TiMo₂NbO₈ [Cmmm, orthorhombic], at 4 GPa / SevenNet-l3i5 (machine-learned potential) (remark: doubtful: it relaxed to a cell whose proportions differ from the given one's by over 8%) / volume 11.6 Å³ per atom
ordered Sn₀.₅Si₀.₅O₂ [I4₁md, tetragonal], biaxially strained by -1.2% in the (001) plane / PBEsol / volume 9.9 Å³ per atom
B2 NiAl [Pm-3m] / LDA / volume 11.4 Å³ per atom; vs expt.: volume = 11.96 Å³/atom (diffraction)
MnGe [P2₁3, cubic], biaxially strained by -1.5% in the (001) plane / PBEsol / volume 12.6 Å³ per atom
Cu₂CoSnSe₄ [C2, monoclinic], biaxially strained by +1% in the (001) plane / SevenNet-0 (machine-learned potential) / volume 23.3 Å³ per atom; vs expt.: unstrained Cu2CoSnSe4 (I-42m): volume = 22.72 Å³/atom (diffraction)
α-Ge / PBEsol / volume 23.0 Å³ per atom; vs expt.: volume = 22.63 Å³/atom (diffraction)
Cd₃S₂Se [C2/m, monoclinic], biaxially strained by -2.4% in the (001) plane / PET-MAD-S 1.6 (machine-learned potential) / volume 20.5 Å³ per atom
Nb₂CN [R3̄m, rhombohedral], -0.8% uniaxial strain parallel to [0001] / PBE / volume 11.1 Å³ per atom
Sb₈Te₉ [R3̄m, rhombohedral], +2% uniaxial strain parallel to [112̄0] / PBE+D3(BJ) / volume 31.5 Å³ per atom; vs expt.: unstrained Sb8Te9 (R-3m): volume = 31.85 Å³/atom (293 K, diffraction)
Ca₂PbTiO₆ [I4/m, tetragonal] / PET-OMat-S (machine-learned potential) / volume 12.9 Å³ per atom
Mo₂CoNi₂ [I4mm, tetragonal] / MACE-MPA-0 (machine-learned potential) / volume 12.8 Å³ per atom
ordered Ba₀.₅Ca₀.₅Mg₂P₂ [P2/m, monoclinic] / MACE-MPA-0 (machine-learned potential) / volume 23.3 Å³ per atom
ZrSiS [P4/nmm], -0.5% biaxial strain in the (001) plane / MACE-MPA-0 (machine-learned potential) / volume 16.7 Å³ per atom; vs expt.: unstrained ZrSiS (P4/nmm): volume = 16.95 Å³/atom (diffraction)
ordered PbHf₀.₅Ti₀.₅O₃ [I4/m, tetragonal], biaxially strained by +0.8% in the (001) plane / PBEsol / volume 13.0 Å³ per atom
Lu₂CoIn₃ [P6₃/mmc, hexagonal], FM spin arrangement / PBEsol / volume 20.6 Å³ per atom
ordered Sc₀.₅Ga₀.₃₇₅Al₀.₁₂₅N [P3m1, trigonal] / PET-OMat-S (machine-learned potential) / volume 13.0 Å³ per atom
BaAl₂SnO₆ [R32, rhombohedral] / MACE-MPA-0 (machine-learned potential) / volume 11.6 Å³ per atom
CaAl₂ZrO₆ [R32, rhombohedral] / SevenNet-l3i5 (machine-learned potential) / volume 10.1 Å³ per atom
Co2SiGe [Pmc21], +0.8% uniaxial strain along [100] / PET-OMat-S (machine-learned potential) / volume 12.5 Å³ per atom
ordered Cd₀.₂Zn₀.₈Te [I4̄m2, tetragonal], at 6 GPa / bond-order (force field) / volume 26.1 Å³ per atom
rock-salt TaC [Fm-3m] / AM05 / volume 10.9 Å³ per atom; vs expt.: volume = 11.04 Å³/atom (diffraction)
ordered Cd₀.₅Zn₀.₅S₀.₅Se₀.₅ [R3m, rhombohedral], biaxially strained by -0.5% in the (0001) plane / PET-OMat-S (machine-learned potential) / volume 24.7 Å³ per atom
CsRbAgInF₆ [F4̄3m, cubic] / PET-MAD-S 1.6 (machine-learned potential) / volume 18.2 Å³ per atom
ordered TiMoSe₀.₅Te₃.₅ [P3m1, trigonal], biaxially strained by -1.6% in the (0001) plane / LDA / volume 23.9 Å³ per atom